Computed values

lanthanum aluminum iron oxide La₄AlFe₃O₁₂ [Im-3m] | PET-OMat-S (machine-learned potential) (remark: doubtful: the cell and its end members may not have kept one structure) | energy of mixing from LaAlO3 and LaFeO3 in the Pm-3m structure: -2.624 meV/atom
Au₂BiSn intermetallic [P-6m2] | GGA-PBE | density of states within about 0.4 eV of the Fermi level: 0.429 states/eV per atom
cobalt iridium silicide CoIr₃Si₄ [Pm] | MACE-MPA-0 (machine-learned potential) | shear modulus (Hill average): 87.88 GPa | Young's modulus (Hill average): 228.2 GPa | highest zone-centre vibration of the computed cell: 448.0 cm⁻¹ | energy of mixing from IrSi and CoSi in the Pnma structure: 5.737 meV/atom
Ga₄AlPAs₄(100) [Imm2], 6.0 Å thick film | GGA-PBEsol | ionization energy: 5.2 eV
TaNb [Cmmm] | GGA-PBEsol | lattice constant a: 3.276 Å | lattice constant b: 4.641 Å | lattice constant c: 4.625 Å | density: 12.93 g/cm³ | mean distance to the nearest neighbour: 2.834 Å | shortest distance between two atoms: 2.834 Å
α-Sn(001) [Fd-3m], H-terminated 11.4 Å slab | PW91 | electron affinity: 4.6 eV
NbWSSe₃ [Pmm2], neutral W-on-Nb antisite (W_{Nb}) (next to 6 Se), 24-atom simulation cell | r²SCAN+rVV10 | density of states within about 0.4 eV of the Fermi level: 0.335 states/eV per atom
PbSnSe3, sheet | rev-vdW-DF2 | density of states within about 0.4 eV of the Fermi level: 0.370 states/eV per atom
InSb-I, neutral vacant Sb site (Va_{Sb}), supercell of 32 atoms, under antimony-rich conditions | PET-OMat-S+D3(BJ) (machine-learned potential) | defect formation energy: 2.1 eV
bcc Au(111), 13.1 Å thick film | WC | density of states within about 0.2 eV of the Fermi level: 0.268 states/eV per atom
bismuth telluride Bi₂Te₃ [R-3m], ultrathin sheet, 3-layer slab | PBE+D3(BJ) | calculated band gap: 0.4 eV; vs measured: Bi2Te3 (rhombohedral tetradymite, R-3m): band gap = 0.14 eV (film, 10 layers, 300 K, ARPES)
tantalum niobium sulfide TaNb₃S₈ [P2/m], neutral vacant S site (Va_{S}) (site 1 of 4), 24-atom simulation cell | PBE+D3(BJ) | density of states within about 0.4 eV of the Fermi level: 0.489 states/eV per atom
Mg₄SSe₃ [Pm], As substituting for S (As_{S}), 1 out of 4 | GGA-PBEsol | substitution energy: 3.3 eV
tin magnesium oxide Sn₃MgO₄ [P-1] | GGA-PBEsol | mean electron mass: 0.46 m_e
lanthanum aluminum oxide LaAlO₃ [Imma] | GGA-PBEsol | energy of formation: -3.5 eV/atom; vs measured: LaAlO3 (perovskite, R-3c): formation enthalpy = -1801.6 kJ/mol (298 K)
WMoSe3Te [P2/m], sheet, 2 layers | GGA-PBE | calculated smallest direct gap: 1.223 eV
zinc-blende SiGe, neutral vacant Si site (Va_{Si}), supercell of 54 atoms, under germanium-rich conditions | r²SCAN+rVV10 (remark: doubtful) | defect formation energy: 2.6 eV
LuNiZnIn intermetallic [F-43m], (110) surface plane, 9.1 Å thick film | GGA-PBEsol | work function: 4.1 eV
calcium cobalt phosphide CaCo₂P₂ [I4/mmm], neutral vacant Ca site (Va_{Ca}), 25-atom simulation cell | r2SCAN meta-GGA | density of states within about 0.4 eV of the Fermi level: 0.474 states/eV per atom | spin polarisation near the Fermi level: 22.87 % | net spin moment of the cell: 6.245 μB | largest spin moment on one atom: 0.655 μB
Sn₃S₅Se [Cm], ultrathin sheet, 2-layer slab | PBEsol+D3(BJ) (remark: doubtful) | electron affinity: 5.1 eV
pseudobrookite MgTi₂O₅(001), 5.1 Å thick film | GGA-PBE | surface energy: 1.1 J/m2
GeAsSe, sheet | GGA-PBE | calculated widest gap near the Fermi level: 1.929 eV | calculated gap between filled and empty levels: 1.929 eV
PdNi intermetallic [R-3m] | GGA-PBEsol | density of states within about 0.2 eV of the Fermi level: 1.691 states/eV per atom | mean Fermi velocity: 2.729 10⁵ m/s | spin polarisation near the Fermi level: -79.55 %
Ta₃Al₅ intermetallic [P4/mmm], neutral vacant Al site (Va_{Al}) (next to 8 Al and 4 Ta), 32-atom simulation cell | r2SCAN meta-GGA | density of states within about 0.4 eV of the Fermi level: 0.350 states/eV per atom